Simulation summary

Compound, Symmetry, Case, Functional, Remark, Result, experiment
Ge1 Si3 W2, "Aem2, orthorhombic", -, r2SCAN, -, unit cell dimension a 9.171 angstrom; cell length b 4.587 angstrom; unit-cell parameter c 7.893 angstrom; density 10.49 g/cm3; nearest-neighbor distance averaged over all atoms 2.595 angstrom, -
3C-SiC, "F4̄3m, cubic", +1% [110] uniaxial strain, GLLB-SC, -, calculated smallest valence-to-conduction band gap at the same k-point 5.489 eV, "unstrained SiC (cubic, F-43m): smallest direct gap = 6.0 eV (300 K)"
Al3 Co1 Ni2, "P4/mmm, tetragonal", [100]–[001] shear strain: +6.75%, r2SCAN+rVV10, -, average DOS within approximately ±0.2 eV of the Fermi level 0.436 states/eV per atom, -
K2NiF4-type Ba₂PbO₄, -, at a pressure of 10 GPa, PBE, -, V/N 16.8 Å³/atom, Ba2PbO4 (I4/mmm) at ambient pressure: volume = 17.44 Å³/atom (diffraction)
In5 Ir1 La1, "P4/mmm, tetragonal", biaxially strained by -0.8% in the (001) plane, PBE, -, V/N 24.7 Å³/atom, -
Fe1 Ni1, "Pm3̄m, cubic", -, PBEsol, -, average DOS within approximately ±0.2 eV of the Fermi level 1.638 states/eV per atom; mean Fermi velocity ⟨vF⟩ 2.613 10⁵ m/s; spin polarisation of the electronic states near the Fermi level -79.50 %; maximum atom-resolved spin moment 2.819 μ_B, "Fe1 Ni1 (alloy, Fm-3m): ordered moment = 2.6 μB (for Fe, neutron diffuse scattering)"
Co1 Mo1 Si1, "P6̄2m, hexagonal", -, r2SCAN, -, average DOS within approximately ±0.2 eV of the Fermi level 0.940 states/eV per atom, -
ZrNbNi2, Pm, -3.6% uniaxial strain along [010], r2SCAN, -, maximum first-shell Nb–neighbour separation r_max 2.813 angstrom; mean strain normal to the load axis 1.598 %, -
KScAg4O4, I-4m2, at 5 GPa, mBJ, -, hole effective mass (harmonic mean over directions) 1.883 m_0, -
Bi1 Na1 O6 Zr2, "R3, rhombohedral", -, LDA, -, calculated E_gap 3.21 eV, -
hcp Mn, "P6₃/mmc, hexagonal", at a pressure of 6 GPa, PBEsol, -, density 9.011 g/cm3; nearest-neighbor distance averaged over all atoms 2.420 angstrom; shortest distance between manganese and a neighbouring atom 2.420 angstrom, "Mn (α, A12, I-43m) at ambient pressure: density = 7.43 g/cm³ (293 K)"
Bi2 Co4 Li1 P1, "P4/mmm, tetragonal", -, PBE, doubtful, net magnetization 0.01 μB per atom, -
C1 N2 Ta2 Ti1, "Pm, monoclinic", -, MACE-MPA-0 (machine-learned potential), without LO-TO splitting, highest Γ-point phonon frequency 601 cm-1, -
S3 Se1 Ta1 W1, -, two-dimensional crystal, PBE, -, nearest-neighbor distance averaged over all atoms 2.459 angstrom; thickness excluding van der Waals radii 3.281 angstrom; unit cell dimension a 3.305 angstrom; cell length b 5.734 angstrom; avg. NN distance at the Ta site (6 neighbors) 2.506 angstrom, -
Mo1 Re3 S4 Te4, "R3m, rhombohedral", -, r2SCAN+SOC, doubtful: it includes the strain energy of another functional's geometry, ΔHf -0.50 eV atom⁻¹, -
Ag1 Ga1 O2, "P6₃/mmc, hexagonal", at the lattice parameters of ScAgO₂, LDA, -, calculated smallest valence-to-conduction band gap at the same k-point 1.231 eV, unstrained Ag1 Ga1 O2 (Pna21): band gap = 2.19 eV (powder)
C1 Ta1, "P6̄2m, hexagonal", -, PBE, -, average DOS within approximately ±0.2 eV of the Fermi level 0.585 states/eV per atom, -
Co1 Mg6 Ni2, "P2, monoclinic", "(001) biaxial strain, ε∥ = +2%, ε⊥ = 0", PBEsol, -, net magnetization 0.10 μB per atom, -
Eu1 O3 Ti1, "Pm3̄m, cubic", at a pressure of 3 GPa, PBEsol, -, unit cell dimension a 3.860 angstrom; density 7.158 g/cm3; nearest-neighbor distance averaged over all atoms 2.090 angstrom; shortest Eu nearest-neighbour distance 2.729 angstrom; maximum first-shell Eu–neighbour separation r_max 2.729 angstrom; volume change -1.473 %, "Eu1 O3 Ti1 (Pm-3m) at ambient pressure: a = 3.908 Å (295 K, laboratory powder XRD); Eu1 O3 Ti1 (perovskite type, Pm-3m) at ambient pressure: density = 6.952 g/cm³ (X-ray cell volume)"
C15 CaAl2, Fd-3m, -, PBEsol, -, average DOS within approximately ±0.2 eV of the Fermi level 0.453 states/eV per atom, -
α-V₂O₅, -, -, LDA+U, -, calculated smallest valence-to-conduction band gap at the same k-point 2.213 eV, "smallest direct gap = 2.3 eV (powder, diffuse reflectance)"
Hf2SnO6, I4/mmm, at 4 GPa, r2SCAN, -, me* 0.35 m_0, -
SnSiO4, P-3m1, on the lattice of TiSiO4, r2SCAN, -, nearest-neighbor distance averaged over all atoms 1.687 angstrom; avg. NN distance at the Sn site (4 neighbors) 1.830 angstrom, -
Cd1 O3 Sn1, "R32, rhombohedral", +0.75% [11̄00] uniaxial strain, PBEsol, doubtful, hole effective mass (harmonic mean over directions) 1.637 m_0, -